Calculations on Lu4ZrSn3O14 (R-3m) with HSE06 hybrid DFT yield a theoretical E_g^dir of 4.790 eV.
With DFT-LDA, we obtain for ScHfNO2 (I212121, No. 24) ((001) plane strained biaxially by -1%) a theoretical E_g^dir of 2.675 eV.
Experimentally, AgAlS2 (I-42d) has a band gap of 3.13 eV (single crystal, room-temperature gap). Calculations on chalcopyrite AgAlS2 with HSE12 yield a theoretical E_g^dir of 3.584 eV.
With sX-LDA, we obtain for ruthenium oxide (RuO4) (I-42m, No. 121) a theoretical E_g^dir of 3.507 eV.
Calculations on CsRbI2O6 (Pm, No. 6) (with the lattice vectors of CsKI2O6) with HSE06 hybrid DFT yield a theoretical E_g^dir of 4.196 eV and a median of the energy distribution of optical transitions of 10.33 eV.
In the lab, ZnS (P63mc) shows a band gap of 3.83 eV (8H). Calculations on 8H-ZnS with HSE06 hybrid DFT yield a theoretical E_g^dir of 3.323 eV.
Calculations on CH4 (I-43m, No. 217) (0.5 GPa) with HSE06+D3 yield a theoretical E_g^dir of 9.591 eV.
Calculations on Al4Te4BrClI2 (P1, No. 1) with PBEsol+D3(BJ) yield a theoretical E_g^dir of 1.975 eV.